With PET-OMat-S (machine-learned potential), we obtain for tetragonal AlGa$_3$In$_4$P$_8$ (No. 115) a shear modulus (Hill average) of 37.38 GPa, a Young's modulus (Hill average) of 94.81 GPa, an elastic constant C11 of 125.2 GPa, an elastic constant C12 of 28.23 GPa, an elastic constant C13 of 50.79 GPa and an elastic constant C33 of 103.2 GPa.

Calculations on GdYP2 (R-3m) with PBEsol yield a net magnetic moment of 1.74 μB/atom.

With HSE06, we obtain for monoclinic Mg$_2$N$_3$Ta (No. 15) a mean electron effective mass of 0.57 m_e.

Calculations on a sheet of MgCl2 with r²SCAN (remark: without LO-TO splitting) yield a highest zone-center phonon frequency of 401 cm-1.

Calculations on a 2D sheet of I$_3$Pu with r²SCAN yield an electron affinity of 5.35 eV.

With PBEsol, we obtain for tetragonal Ag$_2$CdGeTe$_4$ (No. 121) (-3% [100] uniaxial strain) an energy relative to the unstrained cell of 2.067 meV/atom and a uniaxial stress, positive in tension of -0.694 GPa.

Calculations on trigonal AlAs$_3$In$_3$N (No. 156) with r²SCAN yield an elastic constant C44 of 26.84 GPa, a Poisson's ratio (Hill average) of 0.309, a Vickers hardness (empirical estimate) of 4.683 GPa, a longitudinal speed of sound in a polycrystal of 4.567 km/s, a transverse speed of sound in a polycrystal of 2.403 km/s and an elastic Debye temperature of 278.9 K.

Calculations on orthorhombic AsBiSe$_5$Sn$_2$ (No. 36) (same cell size and shape as Sn$_2$BiSbSe$_5$) with HSE06 yield a theoretical smallest direct gap of 0.606 eV.

With MACE-MPA-0 (machine-learned potential), we obtain for monoclinic Cu$_2$GeO$_4$ (No. 15) (ε$_{biax}$ = -1% in the (110) plane) (remark: doubtful: it relaxed to a cell whose proportions differ from the given one's by over 8%) an energy relative to the unstrained cell of 0.834 meV/atom and a mean in-plane stress, positive in tension of -1.097 GPa.

With r²SCAN, we obtain for W2Mo2CrN5 (P3m1) (P3m1 order with 4% unlike pairs) a density of states within about 0.4 eV of the Fermi level of 0.635 states/eV per atom and an energy relative to the P3m1 order with 9% unlike pairs of 10.62 meV/atom.

Calculations on tetragonal NdSbSc (No. 139) with r²SCAN yield a volume of 28.3 Å³/atom.

With PBEsol, we obtain for hexagonal CuGeNi$_6$ (No. 187) (+1% [1-100] uniaxial strain) a density of states within about 0.2 eV of the Fermi level of 1.252 states/eV per atom, a spin polarisation near the Fermi level of -43.61 %, a largest spin moment on one atom of 0.267 μB, an energy relative to the unstrained cell of 0.665 meV/atom and a uniaxial stress, positive in tension of 2.002 GPa.

With WC, we obtain for SrMnO3 (R-3c) (remark: not the ground state) a theoretical band gap of 0.00 eV. In experiments on SrMnO3 (4H hexagonal perovskite, P63/mmc), the band gap is 2.5 eV (film, UV-Vis transmission).

With PBEsol, we obtain for monoclinic HfMo$_2$N$_2$Ti (No. 6) a formation energy of -1.03 eV/atom.

With PBEsol, we obtain for HfCo4Zn2Ge (P4/mmm) (on the lattice of HfRu4Zn2Ge) a density of states within about 0.2 eV of the Fermi level of 0.631 states/eV per atom, a spin polarisation near the Fermi level of 5.45 % and a largest spin moment on one atom of 0.057 μB.

With r²SCAN, we obtain for rhombohedral AlHf$_2$N (No. 160) a density of states within about 0.2 eV of the Fermi level of 0.328 states/eV per atom and a mean Fermi velocity of 5.566 10⁵ m/s.